Calculated properties

- CaCdSi₂O₆ (space group P4/mmm), 1/1 SL: GGA-PBEsol average volume per atom 9.1 Å³/atom
- Ga₂AlInO₄ (space group R-3m), 1/1 SL: r2SCAN meta-GGA average DOS within approximately ±0.4 eV of the Fermi level 0.061 states/eV per atom
- ScTaIr₂Sb₂ (space group Pmn2₁): r2SCAN meta-GGA average volume per atom 20.4 Å³/atom
- BSe, 2D sheet, bilayer, one layer rotated by 180°, Se at the hollow site: HSE06+D3 calculated band gap Eg 3.30 eV
- VSe₂H, 2D sheet, 2L, parallel orientation, Se eclipsing Se: HSE06+D3 lattice constant a 3.206 Å, height difference Δz between the highest and lowest atoms 10.49 Å, interlayer separation d (center to center) 7.157 Å
- MgZrCo₂Ni₂ (space group P-4m2), 2/2 SL: GGA-PBEsol total magnetic moment per atom 0.24 μ_B/atom
- NaCaSb (space group F-43m): GW (G0W0@r2SCAN) calculated band gap Eg 2.62 eV
- NaYbSe2 (space group P63/mmc): HSE06 hybrid DFT (remark: 4f levels left out) calculated band gap Eg 2.74 eV; vs measured: NaYbSe2 (R-3m): optical gap 1.9 eV (roughly, at an unstated temperature, by optical absorption)